- (110) Ba4MgIn surface (P4/mmm), d_slab = 6.0 Å: EV93 (remark: doubtful) density of states within about 0.2 eV of the Fermi level 1.212 states/eV per atom
- ordered Sn0.25Ge0.75SSe (P222): rVV10 volume 28 Å³/atom
- PdAu2In (I-4m2), neutral In vacancy, 32-atom cell: DFT (r2SCAN) density of states within about 0.4 eV of the Fermi level 0.324 states/eV per atom
- Ga2Ti2O7 (P21/c), Cd substituting for Ga, 1 in 8: r2SCAN+D3(BJ) net spin moment of the cell 1 μB, largest spin moment on one atom 0.698 μB
- Ti6Rh7Al16 (Fm-3m), Ge substituting for Al (9-fold site), 1 in 16: rev-vdW-DF2 density of states within about 0.4 eV of the Fermi level 0.514 states/eV per atom
- PdPt11Te6 (Cm), intermediate defect pair: DFT (r2SCAN) density of states within about 0.4 eV of the Fermi level 0.433 states/eV per atom
- Mn2CoZn (P4mm), (110) surface, 4.0 Å film: hybrid DFT (HSE06) magnetic moment 2.5 μB/atom
- Cu2HgGeS2Se2 (C2), I substitutional on Se (I_Se), 1/8 substitution: MACE-MPA-0 (machine-learned potential) substitution energy 0.5 eV
- NiCu3 (C2/m): DFT-PBEsol (remark: doubtful: the average over energy may be far from the value at the Fermi level itself, and can even change the other way) density of states within about 0.4 eV of the Fermi level 0.518 states/eV per atom
- Li6UO6 (R-3m), N substituting for O, 1 in 24: rVV10+U net spin moment of the cell 1 μB, largest spin moment on one atom 0.342 μB
- α-cristobalite beryllium difluoride, O substitutional on F (O_F), 1/16 substitution: SevenNet-0 (machine-learned potential) substitution energy 3.6 eV
- CoNi4Cu3 (P3m1), (11-20) surface, 4.9 Å film: DFT (r2SCAN) density of states within about 0.2 eV of the Fermi level 0.858 states/eV per atom, spin polarisation near the Fermi level -69.78 %, largest spin moment on one atom 2.077 μB
- (101) tetragonal pentavanadium trisilicide surface, d_slab = 10.4 Å: hybrid DFT (HSE06) (remark: doubtful: it includes the strain energy of another functional's geometry) surface energy 2.5 J/m2
- VMo3, (010) slab, approximately 9 Å thick, {110} in cubic notation: optB88-vdW work function 4.4 eV
- Rh4Pt5 (I4/mmm): PET-MAD-S 1.6 (machine-learned potential) formation energy -0.1 eV/atom
- CrRuIrGa, (110) slab, ca. 10 Å thick, outermost chromium exchanged for vanadium: DFT (r2SCAN) magnetic moment 0.3 μB/atom
- Au4Ag7Sb (C2/m): DFT-PBEsol volume 17 Å³/atom
- Al2BP2As (P3m1), (11-20) surface, 3.7 Å film: DFT (LDA) ionization potential 5.8 eV
- (100) ordered Mg0.5Zn0.5O surface (P4/nmm), d_slab = 4.5 Å: DFT-PBEsol (remark: doubtful: the gap is so narrow that the bands may be crossed or inverted) calculated band gap 0.0 eV [measured: Mg0.5Zn0.5O (alloy, P63mc): band gap 4.5 eV (film)]
- Hf2TiO6 (P42/mnm): DFT-PBEsol (remark: doubtful) electron effective mass 2.39 m_e
- TaSn2S3TeSe2 (Cm): HSE06+D3(BJ) (remark: doubtful: it includes the strain energy of another functional's geometry) formation energy -0.6 eV/atom
- Rb2HfCl6 (R-3), (0001) surface, 11.6 Å film: hybrid DFT (HSE06) calculated band gap 5.6 eV
- Pt2NiCu9 (P-3m1): DFT-PBEsol lattice constant a 5.137 Å, lattice constant c 6.267 Å
- C40 TiSi2 (P6222): DFT-PBEsol density of states within about 0.2 eV of the Fermi level 0.419 states/eV per atom
- MgRu2Al3 (P4/mmm): HISS (remark: doubtful) density of states within about 0.4 eV of the Fermi level 0.156 states/eV per atom
- (001) ordered Sn0.2Ge0.4Si0.4 surface (C2/m), d_slab = 11.0 Å, hydrogen termination: DFT-PBEsol surface energy relative to the bulk and H2 molecules 0.474 J/m²
- Fe3Pd5 (Cmmm): DFT (r2SCAN) lattice constant a 7.604 Å, lattice constant b 7.789 Å, lattice constant c 3.804 Å
- Hf2AsP (R3m): DFT-PBEsol density of states within about 0.2 eV of the Fermi level 0.141 states/eV per atom, shear modulus (Hill average) 85.15 GPa, Young's modulus (Hill average) 213.7 GPa, elastic constant C11 229.2 GPa, elastic constant C12 84.65 GPa, elastic constant C13 110.1 GPa
- wolframite-type MgMoO4 (P2/c): MN15 calculated widest gap near the Fermi level 5.803 eV, calculated gap between filled and empty levels 5.803 eV [measured: MgMoO4 (C2/m): band gap 4.97 eV (single crystal, optical absorption edge)]
- Ti3W4, (0001) slab, film thickness ~13 Å, {111}-oriented with respect to the parent cubic axes, Ta in place of the outermost W: DFT (r2SCAN) work function 3.8 eV
- Ti2CrIr (Fm-3m): PBEsol+DMFT largest lasting moment of a d shell in the paramagnet 0.815 μB, largest instantaneous moment of a d shell 2.131 μB
- (010) NbPtGe surface (P21/m), d_slab = 3.9 Å: DFT (r2SCAN) density of states within about 0.2 eV of the Fermi level 0.717 states/eV per atom